{"compound": "CoSi2 (cobalt disilicide)", "space_group": "I4/mmm", "system": "neutral silicon vacancy defect (VSi), -1.2% biaxial strain in the (001) plane, 24-atom supercell", "method": "GGA-PBE", "average outward relaxation of the first-neighbor shell around the defect [Å]": -0.018, "largest atomic shift in the host crystal [Å]": 0.047}
{"compound": "Al3 As1 Sb2", "space_group": "P3m1", "system": "neutral aluminum-on-antimony antisite (AlSb) (site 1 of 4), 48 atoms per supercell", "method": "GGA-PBE", "average outward relaxation of the first-neighbor shell around the defect [Å]": -0.067, "largest atomic shift in the host crystal [Å]": 0.105}
{"compound": "In1 O3 Sc1", "space_group": "P63/mmc", "system": "neutral indium vacancy defect (VIn), 30 atoms per supercell", "method": "GGA-PBE", "total magnetization of the cell [μB]": 3, "maximum local spin moment [μB]": 0.264}
{"compound": "Ba2ZrTiO6", "space_group": "Fm-3m", "method": "PET-MAD-S 1.6 (machine-learned potential)", "average volume per atom [A^3/atom]": 13.7}
{"compound": "As1 Br1 Zn2(11-20) surface", "space_group": "R3m", "system": "10.1 Å thick layer", "method": "DFT-LDA", "calculated bandgap [eV]": 0.71}
{"compound": "β-tin-type indium antimonide(100) surface", "system": "11.6 Å thick layer", "method": "GGA-PBE", "D(E) averaged from about 0.2 eV below to about 0.2 eV above E_F [states/eV per atom]": 0.434}
{"compound": "Cu1 S2 Zn1", "space_group": "P3m1", "system": "phosphorus on the sulfur site (PS) (next to 1 Cu and 3 Zn), biaxial ε_∥ = +2% on (0001), 25% P", "method": "WC", "D(E) averaged from about 0.4 eV below to about 0.4 eV above E_F [states/eV per atom]": 0.664}
{"compound": "Al1 O3 Ti1(11-20) surface", "space_group": "R-3", "system": "9.9 Å thick layer", "method": "GGA-PBE", "EA [eV]": 3.56}
{"compound": "GaAl3P3As", "space_group": "Cm", "method": "PET-MAD-S 1.6 (machine-learned potential)", "average volume per atom [A^3/atom]": 21.0}
{"compound": "LiGaSSe", "space_group": "P3m1", "method": "GGA-PBE", "bulk modulus B_0 [GPa]": 52}
{"compound": "Al2 K2 O6 Zr1", "space_group": "R-3m", "method": "GGA-PBE", "static dielectric constant ε_0": 11.8}
{"compound": "TiMo6", "space_group": "C2/m", "system": "(100) surface, 8.9 Å film", "method": "r2SCAN meta-GGA", "D(E) averaged from about 0.2 eV below to about 0.2 eV above E_F [states/eV per atom]": 0.699}
{"compound": "NaCl-type yttrium phosphide", "method": "r2SCAN meta-GGA", "remark": "doubtful: the k-mesh, or the interpolation on it, may be too coarse", "D(E) averaged from about 0.4 eV below to about 0.4 eV above E_F [states/eV per atom]": 0.073}
{"compound": "Ag1 Cu6 K1 O4", "space_group": "R-3m", "method": "GGA-PBEsol", "remark": "doubtful", "mean bond length at the K site for 2-fold coordination [Å]": 2.427}
{"compound": "Lu1 Ni1 P1", "space_group": "F-43m", "system": "neutral lutetium vacancy defect (VLu), 24-atom host supercell, chemical potentials taken from the elemental phases", "method": "MACE-MPA-0 (machine-learned potential)", "E_f [eV]": 0.49}
{"compound": "WSiC2", "space_group": "P3m1", "method": "PET-OMAD-S (machine-learned potential)", "elastic constant C44 [GPa]": 53.61, "ν_H": 0.341, "polycrystalline longitudinal sound velocity [km s⁻¹]": 6.255, "v_t (polycrystal) [km s⁻¹]": 3.071, "Debye temperature from elastic wave velocities [K]": 454.7}
{"compound": "Ag", "system": "(111) film, about 10 Å thick, with Al for the outermost Ag", "method": "r2SCAN meta-GGA", "electron work function [eV]": 4.26}
{"compound": "Al1 As3 B1 Ga1(11-20) surface", "space_group": "P3m1", "system": "5.8 Å thick layer", "method": "GGA-PBE", "E_vac − E_VBM [eV]": 4.57}
{"compound": "sillimanite (Al2SiO5)", "system": "phosphorus on the oxygen site (PO) (next to 1 Si), substituted fraction x = 1/20", "method": "HSE06 hybrid DFT", "calculated widest gap in the density of states around E_F [eV]": 2.339, "calculated highest occupied to lowest unoccupied eigenvalue gap [eV]": 1.814, "total magnetization of the cell [μB]": 1, "maximum local spin moment [μB]": 0.379, "experiment": "undoped Al2SiO5 (Pnma): band gap = 9.1 eV (single crystal, XPS valence edge plus core-level electron energy loss onset)"}
{"compound": "Ag1 Cu3 Ta2", "space_group": "P3m1", "system": "neutral copper-on-silver antisite (CuAg), 24-atom host supercell, chemical potentials taken from the elemental phases", "method": "optB88-vdW", "remark": "doubtful: it includes the strain energy of another functional's geometry", "E_f [eV]": -0.28}
{"compound": "ordered Ta2Se0.5S0.5", "space_group": "P4mm", "system": "atomically thin sheet, layer number N = 1", "method": "PBE+D3(BJ)", "D(E) averaged from about 0.2 eV below to about 0.2 eV above E_F [states/eV per atom]": 0.631}
{"compound": "half-Heusler VCoSb", "method": "SCAN", "remark": "doubtful", "D(E) averaged from about 0.4 eV below to about 0.4 eV above E_F [states/eV per atom]": 0.828, "near-E_F spin polarization [%]": 92.78, "maximum local spin moment [μB]": 1.449}
{"compound": "Bi4Se3SI4", "space_group": "Pm", "method": "PET-MAD-S 1.6 (machine-learned potential)", "VRH shear modulus G [GPa]": 6.26, "modulus of elasticity (Hill average) [GPa]": 16.22, "maximum phonon frequency at Γ (simulation cell) [1/cm]": 285.6, "ν_H": 0.295, "polycrystalline longitudinal sound velocity [km s⁻¹]": 1.822, "v_t (polycrystal) [km s⁻¹]": 0.983}
{"compound": "Ca4Hf3ZrTe12", "space_group": "P-1", "method": "PET-MAD-S 1.6 (machine-learned potential)", "VRH shear modulus G [GPa]": 23.34, "modulus of elasticity (Hill average) [GPa]": 59.63, "maximum phonon frequency at Γ (simulation cell) [1/cm]": 200.4, "mixing energy relative to CaHfTe3 and CaZrTe3 in the Pnma structure [meV per atom]": -0.222}